2H-WS2 [No. 194] by r2SCAN+rVV10 shifted to the HSE06 gap -> static refractive index n(0) 3.28, ε_∞ 10.7, index of refraction at 589 nm 3.84, static electronic birefringence 0.722, birefringence Δn at 589 nm 1.282, threshold energy for direct absorption of 1 per micrometer 2.30 eV; vs measured: refractive index 2.44 (layered, uniaxial, at 1550 nm, along c, spectroscopic ellipsometry), size of the birefringence 1.31 (roughly, optically negative, for light of 1,550 nm, by spectroscopic ellipsometry, on exfoliated multilayer flakes); WS2 (3R, R3m): electronic permittivity 19 (in the basal plane, 298 K, derived from reflectance at 0.83 um)
MgZnAl [No. 74] by r²SCAN -> ε_2^inter(3 eV) 8.8, ε_2^inter(5 eV) 1.8
PbSbO2Br [No. 63] by r²SCAN -> EFG tensor eigenvalue V_zz for O 4.51 ×10²¹ V/m², O-site field-gradient asymmetry parameter 0.87, absolute value of the nuclear quadrupole coupling constant of oxygen 2.79 MHz, maximum oxygen nuclear quadrupole resonance (NQR) frequency 0.754 MHz, EFG tensor eigenvalue V_zz for Br 3.48 ×10²¹ V/m², Br-site field-gradient asymmetry parameter 0.59
Rb4Pa3NpO12 [No. 229] by r²SCAN -> V/N 16.7 A^3/atom
Ti8FeGa2 [No. 71] by r²SCAN -> EFG tensor eigenvalue V_zz for Fe 6.12 ×10²¹ V/m², Fe-site field-gradient asymmetry parameter 0.35, EFG tensor eigenvalue V_zz for Ga -2.48 ×10²¹ V/m², Ga-site field-gradient asymmetry parameter 0.93, absolute value of the nuclear quadrupole coupling constant of gallium 10.2 MHz, maximum gallium nuclear quadrupole resonance (NQR) frequency 5.81 MHz
Ba3Zn4Ge4 [Immm] by r²SCAN -> bare intraband plasma frequency ħω_p 2.36 eV, lowest principal unscreened plasma frequency 1.04 eV, lowest-energy plasmon 11.43 eV, solar absorptivity of the opaque material 53 %, VLT (10 nm film) 23 %, hyperbolic bandwidth 0.14 eV
MgCr2O2(PO4)2 [No. 1] by r2SCAN+U -> magnetic moment 0.27 Bohr magnetons per atom
ThGeS [I4/mmm] by r²SCAN -> average interband contribution to Im(ε) in the 800–2500 nm range 7.6
La2Pd5Ag [No. 139] by r²SCAN -> V/N 19.0 A^3/atom
YNi5As2 [No. 71] by r²SCAN -> magnetization 0.16 T, degree of spin polarisation at the Fermi energy -24 %
Hf4PdAl [No. 97] by r²SCAN -> bulk elastic modulus 128 GPa
MgAg4Zn3 [No. 123] by r²SCAN -> Ag 4d PDOS at E_F (states/eV/Ag atom) 0.032, Zn 3d PDOS at E_F (states/eV/Zn atom) 0.004
Ru2ZnSn [Fm-3m] by r²SCAN -> ε_1 at 633 nm 6.1, imaginary part of the dielectric function at 633 nm 8.9
CaAu2Ga [No. 166] by r²SCAN -> σ_abs/V for a small spherical nanoparticle in water at λ = 400–700 nm 36 μm²/μm³, σ_abs/V for a small spherical nanoparticle in water at λ = 700–1350 nm 4.5 μm²/μm³
scheelite-type KRuO4 by r²SCAN -> hull distance 0.0 meV per atom, E_coh 4.31 eV atom⁻¹, D_calc 3.37 g/cm3; vs measured: density 3.32 g/cm³
VOs [No. 221] by r²SCAN -> Fermi-level density of states g(E_F) in the presence of SOC 0.80 per eV per atom, cohesive energy per atom with spin-orbit coupling (SOC) 6.53 eV atom⁻¹
CsBa2YI8 [P2/m] by r2SCAN+rVV10 -> Y–I nearest-neighbor distance 3.01 Å, Ba–I nearest-neighbor distance 3.37 Å, Cs–I nearest-neighbor distance 3.63 Å
Cs2TiBr4 [No. 139] by r2SCAN+U+rVV10 -> ΔE_f -1.82 eV atom⁻¹
CsAgTiO3 [No. 15] by r²SCAN -> hull distance 44 meV per atom, E_coh 4.96 eV atom⁻¹, D_calc 4.94 g/cm3
PbTiO3 [No. 14] by r²SCAN -> V/N 15.8 A^3/atom; vs measured: PbTiO3 (P4mm): volume 12.68 Å³/atom (298 K, diffraction)
LaRuGeO [P4/nmm] by r2SCAN+rVV10 (remark: metallic, and in good metals electrons carry most of the heat) -> Pugh's ratio B/G 2.26, v_l 4.53 km s⁻¹, shear sound velocity 2.39 km s⁻¹, mean sound velocity v_m 2.67 km s⁻¹, T_D 301 K, lower limit of lattice thermal conductivity 0.74 W/m-K
Ca2Pd2Bi [No. 71] by r²SCAN -> elastic tensor component C11 121 GPa, elastic tensor component C12 86.6 GPa, elastic tensor component C13 31.8 GPa, elastic tensor component C22 91.7 GPa, elastic tensor component C23 34.8 GPa, elastic tensor component C33 98.1 GPa
Na3Cr2ZrTe6 [No. 12] by r2SCAN+rVV10 -> ΔE_f -0.85 eV atom⁻¹
K2NiZr2F12·6H2O [No. 14] by r2SCAN+U -> magnetic moment 0.06 Bohr magnetons per atom
Rb2Te2Se3 [No. 12] by r2SCAN+rVV10 -> Te 5s PDOS at E_F (states/eV/Te atom) 0.022, Te 5p PDOS at E_F (states/eV/Te atom) 0.67, Se 4p PDOS at E_F (states/eV/Se atom) 0.16
PtSc6O12 [No. 148] by r²SCAN -> magnetization 0.11 T, degree of spin polarisation at the Fermi energy -100 %
FrNa2AsS4 [No. 121] by r2SCAN+rVV10 -> As–S nearest-neighbor distance 2.17 Å, Na–S nearest-neighbor distance 2.83 Å, Fr–S nearest-neighbor distance 3.52 Å
CsK2BS3 [No. 59] by r2SCAN+rVV10 shifted to the HSE06 gap -> threshold energy for direct absorption of 1 per micrometer 4.18 eV, calculated absorption onset relative to the band gap 0.64 eV, threshold energy for direct absorption of 10 per micrometer 4.75 eV, optical absorption coefficient for vertical transitions at a wavelength of 589 nm 0.00 per μm, limiting efficiency of a 0.5-micrometre-thick solar cell based on the direct absorption spectrum 0.0 %
CaLaCuTeSe2 [No. 63] by r2SCAN+rVV10 -> ΔE_f -1.63 eV atom⁻¹
LiNbCoAl [No. 216] by r²SCAN -> energy separation ΔE to the next valence band 1.34 eV
PdZrSe2 [No. 14] by r2SCAN+rVV10 -> m_e* 1.20 m₀
AgScSnSeS2 [No. 63] by r²SCAN -> elastic shear modulus 22.4 GPa, Young's modulus (Y) 57.3 GPa, negative ratio of transverse to axial strain 0.28, D_calc 4.93 g/cm3, bulk modulus (K) 36.1 GPa, universal anisotropy index (5G_V/G_R + K_V/K_R − 6) 2.1